Computed values

| formula | symmetry | system | functional | remark | result | lab value |
|---|---|---|---|---|---|---|
| Y5Bi4S | R-3m, no. 166 | spin-orbit: if heavy | the Boltzmann equation for a metal (on r²SCAN's electron-phonon coupling, with PBEsol's spin-orbit correction) | - | phonon-limited electrical resistivity at 300 K (r2SCAN, including any spin-orbit correction) 79.30 uOhm cm; ρph(300 K) along the best-conducting direction (r2SCAN, SOC-corrected where applicable) 64.34 uOhm cm; r2SCAN electrical resistivity anisotropy ratio (max/min, including any SOC correction) 2.30; r2SCAN electron mean free path at 300 K, including any spin-orbit correction 6.6 nm; τ_Drude (300 K, r2SCAN, SOC-corrected where applicable) 10.5 fs; electrical resistivity of a square nanowire 8 nm wide at 300 K (r2SCAN, with any SOC correction) 98.1 uOhm cm | - |
| perovskite BaZrS3 | Pnma | - | HSE06 | - | calculated minimum vertical gap between the valence and conduction bands 1.80 eV; calculated electronic band gap Eg with SOC included 1.75 eV | band gap 1.88 eV (powder, diffuse reflectance), band gap 1.94 eV (powder) |
| Rb6Bi2O | R-3 | (10-11) surface | r²SCAN | may be polar | surface energy 0.23 J m-2 | - |
| Tb2CoGeO6 | P21/c | - | r²SCAN+rVV10 | 4f moments left out | total magnetic moment per atom 0.00 μB/atom | - |
| Sc3Zr3TaN8 | R-3m | - | r²SCAN | - | average volume per atom 12.2 Å^3/atom | - |
| GdYH2O2 | P-4m2, no. 115 | - | r²SCAN | - | calculated density 6.17 g/cm3; energy relative to competing phases 1 meV per atom; crystal binding energy relative to isolated atoms 5.54 eV/atom | - |
| Sc2Hg2O(111) surface | Fd-3m, no. 227 | - | r²SCAN+rVV10 | - | surface energy 1.01 J m-2 | - |
| Ca3NdO4 | Pm-3m | - | r²SCAN, for the best-conducting or the mean polarisation | - | photon energy for an interband contribution of 1 to the imaginary permittivity (light polarized along the best-conducting direction or polarization-averaged) 1.17 eV; energy ħω_pl of the lowest plasma resonance (highest-conductivity or mean polarisation) 2.30 eV | - |
| Sr2Fe3O3Se2 | Pbam, no. 55 | - | HSE06 | - | calculated band-gap energy 3.22 eV | - |
| V2SiO5(001) surface | Fddd, no. 70 | - | r²SCAN | - | surface energy 1.38 J m-2 | - |
| tin telluride(10-11) surface | P63mc, no. 186 | - | r²SCAN+rVV10 | - | surface energy 0.39 J m-2 | - |
| Al3CrZr24N32 | P-3m1, no. 164 | - | r²SCAN | the magnetic order is undecided | largest atomic magnetic moment 2.35 μ_B; volume magnetization μ0M 0.04 T; magnitude of the spin polarization at the Fermi level 2 % | - |